Calculated properties

| compound | space group | system | experimental value | functional | result |
|---|---|---|---|---|---|
| sulvanite Cu3NbSe4 | P-43m | on the r2SCAN structure | smallest direct gap 2.45 eV (powder, optical absorption) | HISS | computed lowest direct bandgap 3.01 eV |
| KTiO(AsO4) | Pna21 | - | - | RPBE | high-frequency dielectric constant 3.60 |
| CsCl-type TlCl | - | - | a = 3.83 Å (CsCl type, 298 K) | r2SCAN | unit-cell edge length a 3.838 Å |
| rock-salt MgS | - | - | volume 17.61 Å³/atom (diffraction) | r2SCAN | average volume per atom 17.7 Å³ per atom |
| BiNbO4 | Pnna | - | - | HSE06+D3 | high-frequency dielectric constant 5.23 |
| C14 ScFe2 | P63/mmc | - | a = 4.974, c = 8.135 Å (300 K, powder XRD) | r2SCAN | unit-cell edge length a 4.989 Å; cell parameter along the c axis 8.134 Å |
| Ti2AlC MAX phase | - | - | a = 3.058, c = 13.649 Å (polycrystal) | MS2 | unit-cell edge length a 3.054 Å; cell parameter along the c axis 13.657 Å |
| chalcopyrite AgAlS2 | - | r²SCAN-relaxed geometry | band gap 3.13 eV (chalcopyrite) | G0W0@r²SCAN, plus r²SCAN's shift by spin-orbit coupling | computed bandgap 3.43 eV |